Na2ClBr (R-3m), (11-20) surface plane, 15.9 Å film / PBE (remark: doubtful: it includes the strain energy of another functional's geometry) / E_surf 0.3 J/m²
hafnium zirconate (HfZrO4) (I41/a), (110) surface plane, 7.1 Å film / HSE06@PBE / computed smallest direct gap 5.642 eV
Cu2GaAlO4 (P-3m1), (11-20) surface plane, 7.3 Å film / PBEsol / EA 3.8 eV
Ge7C (Cm), (010) surface, 3.8 Å film / PBE+D3 (remark: doubtful: it includes the strain energy of another functional's geometry) / E_surf 0.8 J/m²
BiSbS3 (C2/m) / LDA (remark: doubtful: it relaxed to a cell whose proportions differ from the given one's by over 8%) / average volume per atom 23 Å³/atom
Si3Ge3N8 (Pm), point defect C_N (site 5 of 8), 6.25% C / PBE / net μ_spin per cell 0.999 μB / maximum site-projected spin moment 0.356 μB
TaNb3N4 (P-6m2), point defect F_N (next to 3 Nb and 3 Ta), 1 in 16 / PBEsol / D(E) averaged from about 0.4 eV below to about 0.4 eV above EF 0.261 states/eV per atom
r-BN (R3m), sheet, 3 layers / HSE06 / computed band gap Eg 5.5 eV; vs observed: BN (R3m): optical gap = 6.15 eV (film, 1 layer, 4 K, deep-UV reflectance contrast)
AlTaO4 (C2/m), (001) surface, 12.3 Å film / PBE / ionization potential (IP) 6.8 eV
elemental tantalum (Ta), thin film exposing the (001) face, about 10 Å thick, with W for the outermost Ta / PBE / nearest-neighbor distance averaged over all atoms 2.750 Å / height difference Δz between the highest and lowest atoms 7.654 Å / dNN between a substituted site and the rest of the film 2.684 Å
W2Mo2S7Te (P3m1) / optB88-vdW / computed energy gap between occupied and unoccupied states 0.029 eV
rock-salt BaTe (Fm-3m), (110) surface, 14.7 Å film / PBE / EA 1.7 eV; vs observed: BaTe (cubic, Fm-3m): electron affinity = 1.43 eV (298 K)